crystal, symmetry, functional, cell volume per atom [Å³/atom], experiment
tetragonal In4N12ScY7, I4/mmm, r²SCAN+rVV10, 13.7, -
ferroelectric lithium metatantalate, -, PBE, 10.8, volume 10.56 Å³/atom (diffraction)
orthorhombic B4NbTi, Immm, SevenNet-0 (machine-learned potential), 9.0, -
monoclinic Bi4Br3ISe4, Pm, rev-vdW-DF2, 31.8, -
cubic NaTh3, Pm-3m, r2SCAN, 31.9, -
monoclinic CGe3Si7Sn3, Cm, PBE, 22.3, -
YScTaNbO8, P2, PBEsol, 12.0, -
trigonal F6RbSnTl, P3m1, PET-OMAD-S (machine-learned potential), 16.9, -
quartz-type germanium(IV) oxide, -, PBEsol, 13.6, volume 13.53 Å³/atom (diffraction)
half-Heusler TiCoAs, F-43m, MACE-MPA-0+D3(BJ) (machine-learned potential), 14.6, -
ZnAl2O4 spinel, Fd-3m, LDA, 9.2, volume 9.46 Å³/atom (diffraction)
cubic MoNiSi, F-43m, PBE, 14.7, -